Compound	Symmetry	System	expt.	Method	Remark	Result
strontium chloride (SrCl2)	P42/mnm	-	SrCl2 (Fm-3m): static permittivity = 9.19 (298 K)	PBEsol	-	static εr 7.1
Zr3GeO8	Immm	-	Zr3GeO8 (I-42m): volume = 10.91 Å³/atom (diffraction)	rigid-ion Morse (force field)	-	atomic volume 12.0 A^3/atom
ZrVN2 (zirconium vanadium nitride)	P-3m1	-4.5% biaxial strain in the (0001) plane	-	PBEsol	-	(0001) out-of-plane strain 2.956 %
Ba2SrSi6 (barium strontium silicide)	P-3m1	+1.5% biaxial strain in the (10-10) plane	-	LDA	-	N(E) within ~0.2 eV of EF 0.294 states/eV per atom
Ni-Ag-Cu-Sn compound Ni3AgCu2Sn2	Cmmm	-	-	LDA	-	N(E) within ~0.4 eV of EF 0.510 states/eV per atom
germanium telluride (GeTe)	-	nanosheet	-	WC	-	calculated band gap 0.61 eV
W2S3Se	P3m1	-	-	PBE+D3(BJ)	-	effective mass of electrons 0.49 m_0
Au-Sn compound Au2Sn5	I4/mmm	at 8 GPa	-	PBE	-	cell parameter a 3.348 Å; c lattice constant 27.81 Å; density 10.52 g/cm³; average distance from each atom to its closest neighbor 3.030 Å; ⟨dNN⟩ (Sn site, 12-fold coordination) 3.212 Å
Ga4As3P	Cm	-3% biaxial strain in the (001) plane	-	PET-MAD-S 1.6 (machine-learned potential)	-	atomic volume 21.3 A^3/atom
NiPdSi2 (nickel palladium silicide)	P21	at 12 GPa	-	PBE	-	DOS at EF 0.232 states/eV per atom
orthorhombic germanium monosulfide	Pnma	+2% uniaxial strain along [001], other dimensions held	unstrained GeS (orthorhombic layered, Pnma): hole mass = 1.59 m_e (along b, 77 K, ARPES)	rev-vdW-DF2	doubtful	direction-averaged hole mass mh (harmonic mean) 0.490 m_0
LaTa3O9	C2/m	-	LaTa3O9 (Pnma): volume = 12.11 Å³/atom (diffraction)	PBEsol	-	atomic volume 14.0 A^3/atom
alpha-bismuth niobate	-	+4.5% shear strain between [100] and [010]	BiNbO4 (Pnna): optical gap = 3.08 eV (at an unstated temperature, by diffuse reflectance, on a polycrystal)	PBEsol	-	calculated band gap 3.00 eV
cubic perovskite LaNiO3	-	at 3 GPa	-	rSCAN	doubtful	N(E) within ~0.2 eV of EF 0.222 states/eV per atom
HfWN2	P-6m2	-	-	PET-OMAD-S (machine-learned potential)	-	min. optical phonon freq. at Γ (imag. as negative) 109.3 cm⁻¹
Cu-Co compound Cu3Co	P4/mmm	-	-	vdW-DF-C09	-	ΔEf 0.18 eV atom⁻¹
TiSn3S4Te4	R3m	-2.4% biaxial strain in the (0001) plane	-	PET-OMat-S (machine-learned potential)	-	atomic volume 28.2 A^3/atom
GeSi5N8	Pm	+4.5% shear strain between [010] and [001]	-	GFN1-xTB (tight binding)	-	effective mass of electrons 0.90 m_0
BiSbS3	-	nanosheet, +1.6% biaxial strain in its plane	-	PBE	doubtful	CBM depth below vacuum 5.54 eV
wurtzite boron phosphide	-	-	BP (F-43m): smallest direct gap = 4.25 eV (film, photo- and electroreflectance)	GFN1-xTB (tight binding)	-	calculated Eg^dir 2.621 eV
TiCrN2	Pmm2	-	-	PBEsol	-	density 6.199 g/cm³; average distance from each atom to its closest neighbor 2.035 Å; cell parameter a 2.629 Å; unit cell dimension b 2.745 Å; c lattice constant 4.747 Å; ⟨dNN⟩ (Cr site, 6-fold coordination) 2.035 Å
silicon (Si)	Ia-3	+2% biaxial strain in the (001) plane	-	EDIP (force field)	-	min. optical phonon freq. at Γ (imag. as negative) 61.09 cm⁻¹
Ti-V-Cu-Sn compound Ti8V2CuSn6	P-31m	-	-	PBE	-	atomic volume 18.2 A^3/atom
BSb	-	sheet	-	PBEsol	-	min. optical phonon freq. at Γ (imag. as negative) -163.4 cm⁻¹
MgMnTe2 (magnesium manganese telluride)	P-4m2	-	-	PBEsol	not the ground state	ΔEf -0.35 eV atom⁻¹
Zn7S2Se5	R3m	+1.5% uniaxial strain along [0001]	-	SevenNet-l3i5 (machine-learned potential)	-	atomic volume 22.8 A^3/atom
cubic rubidium sulfide	-	at 1.5 GPa	-	PBE	-	calculated Eg^dir 2.577 eV
SbB3P4	Amm2	-	-	GFN1-xTB (tight binding)	-	calculated band gap 0.00 eV
InGaO2	P63/mmc	-	-	MACE-MPA-0 (machine-learned potential)	doubtful: it includes the strain energy of another functional's geometry	energy relative to the R3m phase -91.79 meV atom⁻¹
Sc2Cd3SnO8 (scandium cadmium tin oxide)	Cm	-	-	SevenNet-0 (machine-learned potential)	-	ΔEf -2.00 eV atom⁻¹
In2GaP3 (indium gallium phosphide)	I-4m2	-	-	PBEsol	-	ΔEf -0.25 eV atom⁻¹
Ba4Zr3SnO12 (barium zirconium tin oxide)	P4/mmm	-	-	rigid-ion Morse (force field)	without LO-TO splitting	highest-frequency Γ mode without LO–TO splitting 829 cm⁻¹